- Pd2AuTl [Pm-3m]: PBEsol mean atomic volume 16.8 Å³ per atom
- Mo4Rh8Co3Ru [Cm, monoclinic]: MACE-MPA-0 (machine-learned potential) bulk modulus K 283 GPa
- ordered Ba0.5Ca0.5Se0.5Te0.5 [R3m, rhombohedral]: HSE06 cell parameter a 4.586 Å, cell parameter along the c axis 22.62 Å, D_calc 4.643 g cm⁻³, mean nearest-neighbour distance 3.169 Å
- ZnCd3Te4 [Pm-3m]: PBEsol calculated energy gap 0.00 eV
- LiLa2NbO6 [R3, rhombohedral]: MACE-MPA-0 (machine-learned potential) enthalpy of formation -3.15 eV atom⁻¹
- Fe5GaAl2 [P42/mmc, tetragonal]: PBEsol D_calc 7.462 g cm⁻³, mean nearest-neighbour distance 2.439 Å, cell parameter a 5.635 Å, cell parameter along the c axis 5.648 Å
- Lu5Se4O [I4/mmm, tetragonal]: SevenNet-l3i5 (machine-learned potential) lowest Γ-point phonon frequency excluding acoustic modes (imaginary reported as negative) -216.4 1/cm
- HfCrPt6 [P4/mmm, tetragonal]: MACE-MPA-0 (machine-learned potential) mean atomic volume 15.8 Å³ per atom
- BaAuAg [C2/m]: SevenNet-l3i5 (machine-learned potential) GH 14.59 GPa, isotropic Young's modulus in the Voigt–Reuss–Hill (VRH) scheme 39.05 GPa, Poisson's ratio (Hill) 0.338, speed of sound (longitudinal, polycrystalline) 2.702 km/s, speed of sound (shear waves, polycrystal) 1.337 km/s, ΘD (elastic) 143.8 K
- Ti2Ta3Si4 [P21/c, monoclinic]: PET-OMat-S (machine-learned potential) lowest Γ-point phonon frequency excluding acoustic modes (imaginary reported as negative) 99.80 1/cm
- Cr3Co [Pm-3n], on the lattice of Cr3Pd: rSCAN magnetization M 0.71 μ_B/atom
- Pt2Cu3Au3 [Pm, monoclinic], ordered Pm structure with 43% unlike-atom pairs: SevenNet-0 (machine-learned potential) (remark: without LO-TO splitting) highest optical phonon frequency at Γ 192 1/cm
- Ni2CuAl6 [Immm, orthorhombic]: MACE-MPA-0 (machine-learned potential) (remark: without LO-TO splitting) highest optical phonon frequency at Γ 300 1/cm
- ordered FrNa0.5Li0.5Se [P-4m2, tetragonal], under uniaxial strain of -3% in the [100] direction: PBEsol strong-absorption onset (α = 10 μm⁻¹) 3.164 eV, reflectivity at 589 nm 19.82 %, real part of the complex refractive index at 589 nm 2.594, extinction coefficient k at 589 nm 0.153, real part of the complex refractive index at 193 nm 1.389, extinction coefficient k at 193 nm 1.432
- chalcopyrite CuInS2 [I-42d, tetragonal]: CHGNet 0.3.0+D3(BJ) (machine-learned potential) mean atomic volume 20.7 Å³ per atom; vs expt.: volume 21.20 Å³/atom (diffraction)
- ordered BiScSe2Te0.25S0.75 [Pm, monoclinic], using the Bi4As4Se8TeS3 cell parameters: rev-vdW-DF2 directionally averaged hole effective mass (harmonic mean) 0.376 m_e
- MgTi2O4 [Fd-3m, cubic], uniaxial strain ∥ [111]: +2.4%, transverse dimensions constant: PET-OMAD-S (machine-learned potential) elastic strain energy 4.094 meV per atom, uniaxial stress σ (positive in tension) 5.422 GPa
- rosiaite-type PbSb2O6, -4.5% (0001) biaxial strain: r2SCAN strain perpendicular to the (0001) plane 5.304 %
- Mn3FeHg2Al2 [Fmmm, orthorhombic]: PBEsol magnetization M 1.33 μ_B/atom
- In5GaP6 [P3m1], -1% biaxial strain in the (0001) plane: r2SCAN mean atomic volume 24.4 Å³ per atom
- In2PbZnCl6 [R-3], on the lattice of In2PbMnCl6: HSE06 calculated energy gap 3.41 eV
- scheelite SrWO4, sheared by +3% between the [001] and [100] axes: r2SCAN (remark: doubtful) directionally averaged hole effective mass (harmonic mean) 2.517 m_e
- BaLaMn2S5 [P4/mmm], at 2 GPa: PBEsol calculated energy gap 0.00 eV
- Gd2Zn2In [P4/mbm]: r2SCAN mean atomic volume 23.0 Å³ per atom
- Nb2Ti3Si4 [P21/c]: PET-OMAD-S (machine-learned potential) GH 103.2 GPa, isotropic Young's modulus in the Voigt–Reuss–Hill (VRH) scheme 254.1 GPa, Poisson's ratio (Hill) 0.232, speed of sound (longitudinal, polycrystalline) 7.337 km/s, speed of sound (shear waves, polycrystal) 4.337 km/s, ΘD (elastic) 581.8 K
- ZnSiO3 [Ibam], -1% uniaxial strain along [001]: AM05 calculated Eg (direct) 3.792 eV
- ordered Sn2ZnSe2.5Te0.5 [P3m1, trigonal]: r2SCAN (remark: doubtful: the gap is so narrow that the bands may be inverted) average electron effective mass 0.65 m_e
- Sc3AuIn2 [P4/mmm, tetragonal]: LDA mean atomic volume 20.1 Å³ per atom
- Ag2CdSiSTe3 [Cm, monoclinic]: PET-MAD-S 1.6 (machine-learned potential) lowest Γ-point phonon frequency excluding acoustic modes (imaginary reported as negative) 31.46 1/cm
- ordered Ba0.75Sr0.25NiO2 [Imm2, orthorhombic], under uniaxial strain of -1% in the [001] direction: r2SCAN longest O bond length in the first coordination shell 1.887 Å, average transverse strain 0.337 %
- CaV2O6 [C2/m, monoclinic]: r2SCAN cell parameter a 10.12 Å, lattice constant b 3.642 Å, cell parameter along the c axis 7.142 Å, D_calc 3.090 g cm⁻³, mean nearest-neighbour distance 1.781 Å, conventional unit-cell parameter β 103.6 degrees; vs expt.: a = 10.063, b = 3.674, c = 7.04 Å (powder, synchrotron X-ray diffraction, on the paper's own axes)
- HfTiVS6 [P312, trigonal]: r2SCAN+rVV10 magnetization M 0.11 μ_B/atom